Computed values

crystal	symmetry	case	functional	average volume per atom [Å^3/atom]	experiment
TiTaCr	#74	-	DFT-r2SCAN	15.2	-
Lu4Te3S4	#12	-	DFT-HSE06	26.4	-
Ti4FeRh	#123	-0.5% strain applied along the [110] axis	DFT-PBEsol	14.3	-
ST12 Ge	-	+0.5% (001) biaxial strain	DFT-HSE06	20.8	unstrained Ge (P43212): volume 20.45 Å³/atom (diffraction)
Sr2MnZnO2SeS	#156	-	DFT-r2SCAN	20.5	-
YRuIr	Imma	-2.4% biaxial strain in the (001) plane	DFT-r2SCAN	17.5	-
La2Hf2SiO9	#12	-	DFT-r2SCAN	13.6	-
Ba3La6CoNi2	P-31m	-	DFT-PBEsol	35.2	-
MgAg2SnSe4	#121	+1.5% (110) biaxial strain	vdW-DF2	31.0	-
AlCuSSe	C2/m	-	PET-OMAD-S (machine-learned potential)	17.9	-
IrCu	#221	-	DFT-HSE06	12.9	-
Ca10N4SeS3	P1	-	HSE12s+SOC	20.9	-
Ru2BC3	Fmm2	-	DFT-r2SCAN	9.0	-
CaMgPb2P4	#82	-	DFT-HSE06	28.4	-
Cu2GeTe3	#9	-	DFT-r2SCAN	26.8	-
Mg2Sc6O	Fm-3m	-	DFT-HSE06	21.0	-